Computed values

Crystal, Symmetry, Case, Functional, Remark, Theoretical band gap [eV], measured
Ti-Ru-Ir-Al compound TiRuIrAl, No. 216, "(110) surface, 8.5 Å film", HSE06 hybrid DFT, -, 0.00, -
Pd3Ti3Ge2Si, No. 189, -, DFT-LDA, -, 0.00, -
Y2Pd2Al, P4/mbm, "(101) surface, 11.7 Å film", HSE06 hybrid DFT, -, 0.00, -
La-Ni-Au compound LaNiAu2, No. 63, "(110) surface, 11.5 Å film", HISS, -, 0.00, -
HfPt6Ag, P4/mmm, -, SCAN+rVV10, -, 0.00, -
Ti-Nb compound Ti4Nb3, No. 139, "(110) surface, 4.6 Å film", HISS, -, 0.00, -
Cs2Li3Br5 (cesium lithium bromide), No. 12, "(010) surface, 8.7 Å film", HISS+SOC, -, 5.74, -
Ti4CuGa5, P4/m, -, DFT-LDA, -, 0.00, -
CuGaBr4 (copper gallium bromide), No. 5, -, evGW0@r²SCAN, -, 3.84, -
ZnHg2SeTe2(010) slab, No. 8, 8.8 Å film, HSE03, -, 1.49, -
CrB-type GaSc(100) slab, -, 15.8 Å film, HSE06 hybrid DFT, -, 0.00, -
Ti-Ga compound Ti5Ga3, No. 140, -, HSE06 hybrid DFT, -, 0.00, -
ZrSn2Se6, P-31m, "sheet, 1 layer", r²SCAN+D3(BJ), -, 0.65, -
Y6C2N(010) slab, No. 12, 3.5 Å film, HSE06 hybrid DFT, -, 0.00, -
GaIn3P2Sb2, No. 160, -, DFT (PBEsol), -, 0.00, -
BeAg2SnTe4 (beryllium silver tin telluride), No. 121, "(100) surface, 15.1 Å film", HSE06 hybrid DFT, -, 0.87, -
Ba4SbBr5, C2/m, -, r2SCAN meta-GGA, -, 1.99, -
spinel Sn3N4, Fd-3m, -, GLLB-SC, -, 1.59, "band gap 1.6 eV (γ, spinel, direct, approximate)"
RuAl2, Fddd, -, HSE12, -, 0.80, "band gap 0.3 eV (polycrystal, 95% dense, Arrhenius fit of resistivity above 500 K)"
Na4UO5 (sodium uranium oxide), No. 87, "(001) surface, 6.9 Å film", r²SCAN+rVV10, -, 1.93, -
Cd2Mn3O8 (cadmium manganese oxide), No. 12, "(110) surface, 5.0 Å film", DFT (PBEsol), not the ground state, 0.49, -
β-TaNO(100) slab, No. 14, 4.9 Å film, HSE06 hybrid DFT, -, 2.16, "bulk TaNO (P21/c): band gap 2.4 eV (powder, diffuse reflectance)"
K2Li3Br5 (potassium lithium bromide), No. 12, "(010) surface, 4.2 Å film", DFT (PBEsol), -, 4.62, -
LaSeO3F, P21/m, "(001) surface, 20.1 Å film", HSE06 hybrid DFT, -, 5.17, -
V8Mo4Cr, C2/m, -, HSE06 hybrid DFT, -, 0.00, -
MgCdHgS3 (magnesium cadmium mercury sulfide), -, "(010) thin film, about 8 Å thick ({100} on the underlying tetragonal axes), with Se for the outermost S", HSE06 hybrid DFT, -, 2.13, -
Ca-Ir-Zn compound Ca4IrZn, No. 15, "(001) surface, 8.2 Å film", r2SCAN meta-GGA, -, 0.00, -
Co3Cu, -, "(11-20) film, about 7 Å thick ({110} on the underlying cubic axes), with Pd for the outermost Cu", DFT (PBEsol), -, 0.00, -
SnAg2Se2Te, No. 36, -, HSE06 hybrid DFT, -, 0.81, -
Mn-Fe-Al compound MnFe4Al3, No. 123, "(110) surface, 4.0 Å film", HSE06 hybrid DFT, -, 0.00, -
Cs2PtH4, P42/mnm, "(100) surface, 9.1 Å film", HSE12s, -, 3.93, -
Fe-Pd compound FePd5, No. 65, "(010) surface, 17.2 Å film", HSE06 hybrid DFT, -, 0.00, -